DFT results

Task: estimate the r2SCAN+D3(BJ) result for In2Sc3P5 in C2/m.
Answer: cell volume per atom 19.4 Å³/atom

Task: estimate the r2SCAN meta-GGA result for pyrite-type GeN₂ in Pa3̄.
Answer: cell volume per atom 8.6 Å³/atom

Task: estimate the PBEsol+D3(BJ) result for CsRbLi4F6 in Cmmm.
Answer: cell volume per atom 12.4 Å³/atom

Task: estimate the r2SCAN meta-GGA result for ordered Ga₀.₂₅Al₀.₇₅As in Pmm2.
Answer: cell volume per atom 22.9 Å³/atom

Q: What does r2SCAN meta-GGA give for MoSi2-type AlAu₂ (ε_biax = +0.5% in the (001) plane)?
A: The cell volume per atom is 16.5 Å³/atom.

Q: What does r2SCAN meta-GGA give for CdInGaSe2Te2 in C2 (at 1 GPa)?
A: The cell volume per atom is 30.5 Å³/atom.

Q: What does HSE06 hybrid DFT give for Zn₃As₂O₈ in P1̄?
A: The cell volume per atom is 12.4 Å³/atom.
Experiment gives Zn3As2O8 (P21/c) a volume of 11.87 Å³/atom (diffraction).

Q: What does DFT (PBEsol) give for WSe₃ in Pm3̄m?
A: The cell volume per atom is 29.3 Å³/atom.